We ran DFT-r2SCAN on AuZn2 in #62 and found that its rms Fermi velocity is 11.59 10⁵ m/s, its ω_p,a is 6.71 eV, its plasma frequency along the b axis is 8.59 eV and its ω_p,c is 7.67 eV.
When PtSb2Te5 in #164 is calculated with DFT-HSE06, the theoretical VBM–CBM gap is 0.0 eV.
When Sr3Fe2Si3O12 in #230 is calculated with r2SCAN+U, the ρ is 4.56 g/cm3 and the E_hull (compound itself excluded from the hull) is 46 meV atom⁻¹.
We ran DFT-r2SCAN on ScNb2N3 in #166 and found that its B_0 is 297 GPa.
When K3TaS4 in #160 is calculated with r2SCAN+rVV10, the ρ is 3.17 g/cm3 and the cohesive energy (E_coh) is 4.38 eV/atom.
When Mg2Cd8Sb3As17(11-1) surface in #5 is calculated with r2SCAN+rVV10 (remark: perhaps lowered by a distortion), the surface formation energy is 0.7 J/m2.
When AlSnF5 in #13 is calculated with DFT-r2SCAN, the total magnetic moment per atom is 0.0 μ_B/atom.
We ran r2SCAN+rVV10 on NaW2SbO8 in #1 and found that its dn_avg/dP is 36.31 10⁻³ per GPa, its largest longitudinal-mode acousto-optic figure of merit is 94.97 10⁻¹⁵ s³/kg and its maximum n⁷p²/(ρv) for Brillouin scattering is 1485 10⁻⁹ m² s/kg.
When Cs2NdReN4 in #31 is calculated with DFT-r2SCAN, the high-frequency dielectric constant ε_∞ (r2SCAN) is 5.08.
When orthorhombic SrSnO3(012) surface in #62 is calculated with DFT-r2SCAN, the surface formation energy is 1.5 J/m2.
When Pa3Rh3Sb4 in #44 is calculated with DFT-r2SCAN, the formation energy is -0.6 eV/atom.
We ran DFT-r2SCAN on Nd2LuGa5O12 in #142 and found that its cell volume per atom is 12 Å³/atom.
Experimentally, ZnTe (F-43m) has a bulk modulus of 50.6 GPa (zinc blende (ZnTe-I), powder, high-pressure XRD). When ZnTe is calculated with DFT-r2SCAN, the B_0 is 50 GPa.
When La4IrO7 in #12 is calculated with DFT-r2SCAN, the cell volume per atom is 16 Å³/atom.
We ran DFT-r2SCAN on Ti5Fe16Al4Si3 in Immm and found that its ρ is 6.85 g/cm3, its E_hull (compound itself excluded from the hull) is 101 meV atom⁻¹, its cohesive energy (E_coh) is 4.80 eV/atom and its DOS at the Fermi level is 0.23 per eV per atom.
We ran DFT-r2SCAN on ZnGa2GeP4 in #82 and found that its total magnetic moment per atom is 0.0 μ_B/atom.
We ran DFT-r2SCAN on Ag3CuZnBeSi2Se7S in #1 and found that its ρ is 5.20 g/cm3, its E_hull (compound itself excluded from the hull) is 37 meV atom⁻¹ and its cohesive energy (E_coh) is 3.47 eV/atom.
We ran DFT-r2SCAN on Cs3TlSb2 in #12 and found that its B_0 is 10 GPa.
When CaNbO3 in #62 is calculated with r2SCAN, from the Fermi surface, the mean plasma frequency is 4.05 eV.
We ran DFT-r2SCAN on Mg4Ta2WO12(10-17) surface in #148 and found that its surface formation energy is 1.1 J/m2.
As measured, HfO2 (monoclinic, P21/c) has a smallest direct gap of 5.61 eV (powder, 300 K, diffuse reflectance). When cubic HfO2 is calculated with DFT-HSE06, the theoretical smallest valence-to-conduction band separation at the same k-point is 5.41 eV.
When Rb4Pd in P63/m is calculated with r2SCAN+rVV10, the ρ is 2.28 g/cm3, the cohesive energy (E_coh) is 1.43 eV/atom and the DOS at the Fermi level is 0.557 per eV per atom.
We ran Boltzmann equation in r2SCAN+U on Fe4B6O13 in #121 (temperature: 300) and found that its mean relative phonon linewidth at 300 K (BTE, r2SCAN+U) is 2.01 % and its off-diagonal share of the phonon thermal conductivity at 300 K in an r2SCAN+U BTE calculation is 14.35 %.
When LiCuO2 in #14 is calculated with r2SCAN+U, the formation energy is -1.3 eV/atom.